Calculated properties

PET-MAD-S 1.6 (machine-learned potential) run on In2AlGaTe4 (C2) (remark: doubtful: it relaxed to a cell whose proportions differ from the given one's by over 8%) finished: average volume per atom = 33.2 A^3/atom
PET-MAD-S 1.6 (machine-learned potential) run on WP4 (C2/c) finished: average volume per atom = 16.3 A^3/atom
r2SCAN+rVV10 run on tetragonal KRb3In4Pb2Sn2 (I4mm) finished: average volume per atom = 35.0 A^3/atom
HSE03 run on monoclinic CrAuSe4 (P2/m) finished: average volume per atom = 22.8 A^3/atom
DFT-PBEsol run on CoGaGe (P4/nmm) finished: average volume per atom = 14.0 A^3/atom
optPBE-vdW run on orthorhombic PbCd3Se3Te (Pmm2), +3% biaxial strain in the (010) plane finished: average volume per atom = 35.2 A^3/atom
rev-vdW-DF2 run on MnP-type nickel monosilicide (Pnma), +2.25% uniaxial strain along [010] finished: average volume per atom = 12.2 A^3/atom [expt.: unstrained NiSi (Pnma): volume 12.10 Å³/atom (diffraction)]
MACE-MPA-0+D3(BJ) (machine-learned potential) run on monoclinic Cd3Zn2Se3Te2 (Cm) finished: average volume per atom = 28.6 A^3/atom
LAK run on rock-salt scandium monoselenide (Fm-3m), +1% biaxial strain in the (001) plane finished: average volume per atom = 21.5 A^3/atom [expt.: unstrained ScSe (Fm-3m): volume 20.09 Å³/atom (diffraction)]
DFT-PBEsol run on monoclinic LaAsS2 (Cm) finished: average volume per atom = 29.1 A^3/atom
r2SCAN+rVV10+SOC run on trigonal TaNb3V2C3 (P3m1) finished: average volume per atom = 12.9 A^3/atom
r2SCAN+rVV10 run on trigonal SrMgCu2Zn2 (P-3m1) finished: average volume per atom = 19.1 A^3/atom